Calculated properties

crystal  space group  case  method  result  measured
ordered Ge$_{0.2}$Si$_{0.8}$  #166  -  DFT (PBE)  lattice constant a 3.902 Å; lattice parameter c 47.78 Å; D$_{calc}$ 2.925 g cm⁻³; average nearest-neighbor distance ⟨d$_{NN}$⟩ 2.375 Å  -
Nb$_2$W$_2$Se$_7$Te  #8  -1.5% biaxial strain in the (100) plane  PBE+D3(BJ)  lattice constant a 26.20 Å; length of lattice vector b 3.331 Å; lattice parameter c 5.766 Å; D$_{calc}$ 8.345 g cm⁻³; average nearest-neighbor distance ⟨d$_{NN}$⟩ 2.557 Å; minimum first-shell coordination distance d$_{min}$ of Te 2.719 Å  -
NaCl-type YS  -  at 0.5 GPa  DFT (PBEsol)  lattice constant a 5.449 Å; D$_{calc}$ 4.966 g cm⁻³; average nearest-neighbor distance ⟨d$_{NN}$⟩ 2.725 Å; minimum first-shell coordination distance d$_{min}$ of S 2.725 Å; maximum first-shell bond length around sulfur 2.725 Å; change in cell volume -0.466 %  YS (Fm-3m) at ambient pressure: a = 5.466 Å, density 4.95 g/cm³
ScAu$_2$FeO$_4$  #12  +0.5% biaxial strain in the (001) plane  r2SCAN meta-GGA  lattice constant a 5.510 Å; length of lattice vector b 3.159 Å; lattice parameter c 12.18 Å; D$_{calc}$ 8.754 g cm⁻³; average nearest-neighbor distance ⟨d$_{NN}$⟩ 2.055 Å; minimum first-shell coordination distance d$_{min}$ of Fe 2.065 Å  -